Simulation summary

Q: What does PBE give for Hf3InN4 (Pm-3m, #221) (remark: without LO-TO splitting)?
A: The maximum zone-center phonon frequency (no LO-TO splitting) is 447 cm^-1.

Q: What does PBE+U give for CdCoF4 (I4_1/a, #88)?
A: The net magnetization is 0.00 Bohr magnetons per atom.

Q: What does SevenNet-l3i5+D3(BJ) (machine-learned potential) give for BaSrZr2O6 (Cmmm, #65)?
A: The average volume per atom is 14.7 Å³ per atom.

Q: What does PBE give for barium metagermanate (P6_3mc, #186)?
A: The average volume per atom is 14.9 Å³ per atom.

Task: estimate the SevenNet-0 (machine-learned potential) result for paraelectric LiNbO3 (R-3c).
Answer: average volume per atom 11.2 Å³ per atom
In experiments on it, the volume is 10.29 Å³/atom (diffraction).

Task: estimate the PBEsol result for CrFeBi2 (P-3m1, #164).
Answer: heat of formation 0.41 eV/atom

Q: What does PBEsol give for SnSiGe2 (I-42d, #122) (ε_biax = -3% in the (001) plane)?
A: The computed electronic band gap is 0.24 eV.

Task: estimate the revTPSS result for TiGeSi2O8 (P3m1, #156) (remark: doubtful).
Answer: electron effective mass m* 4.71 m₀

Task: estimate the PBE result for LaIrGe3 (I4mm) (at 6 GPa).
Answer: electronic density of states near the Fermi level (within about 0.2 eV) 0.311 states/eV per atom

Task: estimate the vdW-DF-C09 result for Pb2ZrSnO6 (P4mm, #99) (remark: without LO-TO splitting).
Answer: maximum zone-center phonon frequency (no LO-TO splitting) 773 cm^-1

Q: What does PET-OMat-S (machine-learned potential) give for Fe2CoPd2 (I4mm, #107)?
A: The heat of formation is -0.02 eV/atom.

Task: estimate the HSE06 result for In4Se3S (P3m1, #156).
Answer: computed electronic band gap 1.17 eV

Q: What does MACE-MPA-0 (machine-learned potential) give for In2GaAl3N6 (Cm, #8)?
A: The average volume per atom is 12.4 Å³ per atom.

Task: estimate the LDA result for ZrTiI8 (C2, #5) (remark: doubtful).
Answer: electron effective mass m* 3.60 m₀

Q: What does PBEsol give for Ge3Sn3N8 (Pm, #6)?
A: The density ρ is 5.648 g cm⁻³, the average nearest-neighbor distance is 1.899 Å, the a is 8.402 Å, the lattice parameter b is 3.251 Å, the unit-cell parameter c is 8.434 Å and the β (conventional cell) is 118.9 °.

Q: What does PBE+U give for dicalcium ferrite (Cc, #9)?
A: The net magnetization is 0.00 Bohr magnetons per atom.

Q: What does PBEsol give for GeV3C3Sn (Pmm2) (at 6 GPa)?
A: The computed electronic band gap is 0.00 eV.

Q: What does PBE+SOC give for cubic germanium(II) telluride?
A: The computed minimum vertical band gap is 0.169 eV.

Q: What does r2SCAN give for LiAgCl2 (R-3m, #166) (-1% uniaxial deformation along [0001])?
A: The computed minimum vertical band gap is 3.588 eV.

Task: estimate the PBE result for LaAlNb2O8 (C2, #5).
Answer: average volume per atom 11.9 Å³ per atom

Q: What does r2SCAN give for Al3NPAs (Imm2, #44) (remark: without LO-TO splitting)?
A: The maximum zone-center phonon frequency (no LO-TO splitting) is 535 cm^-1.

Q: What does optB86b-vdW give for Cd2ZnO3 (P-6m2, #187)?
A: The electronic density of states near the Fermi level (within about 0.4 eV) is 0.168 states/eV per atom.

Q: What does MACE-MPA-0+D3(BJ) (machine-learned potential) give for Sn2ZnO3 (P4/nmm, #129) (at 2 gigapascals)?
A: The average volume per atom is 16.6 Å³ per atom.

Q: What does PBEsol give for PtNi2 (P-3m1)?
A: The c-axis unscreened plasma energy is 6.409 eV, the direction-averaged resistivity scaling figure of merit (ρ0λ) is 4.671 10⁻¹⁶ Ω m², the (ρλ)_ab is 4.518 10⁻¹⁶ Ω m² and the c-axis resistivity–mean free path product is 5.008 10⁻¹⁶ Ω m².

Task: estimate the rev-vdW-DF2 result for SnBi2Te4 (R-3m, #166).
Answer: mh* (harmonic average over directions) 0.086 m₀

Task: estimate the LDA result for hcp elemental cadmium (P6_3/mmc, #194).
Answer: lowest Γ-point phonon frequency excluding acoustic modes (imaginary reported as negative) 40.16 cm^-1

Q: What does r2SCAN+rVV10 give for a sheet of NbMoS3Se (uniaxially strained by +1.5% along a shortest lattice vector)?
A: The electronic density of states near the Fermi level (within about 0.2 eV) is 0.402 states/eV per atom.

Task: estimate the PBE result for Cd2Zn2S3Se (P3m1, #156) (remark: doubtful: it includes the strain energy of another functional's geometry).
Answer: heat of formation -0.66 eV/atom

Q: What does r2SCAN give for Pb3SnTi2O9 (Pm, #6)?
A: The computed minimum vertical band gap is 2.526 eV.

Task: estimate the PBEsol result for CaFe2PAs (I4mm, #107) (-1% uniaxial deformation along [100]).
Answer: average volume per atom 14.9 Å³ per atom

Q: What does CHGNet 0.3.0 (machine-learned potential) give for HfNbCN (R3m) (+3% uniaxial strain along [1-100])?
A: The strain energy per atom is 5.402 meV/atom and the longitudinal stress in uniaxial tension (+) or compression (−) is 5.106 GPa.

Q: What does rigid-ion Morse (force field) give for GeSi3O8 (P2/m, #10) (+3% uniaxial deformation along [100])?
A: The strain energy per atom is 8.052 meV/atom and the longitudinal stress in uniaxial tension (+) or compression (−) is 9.716 GPa.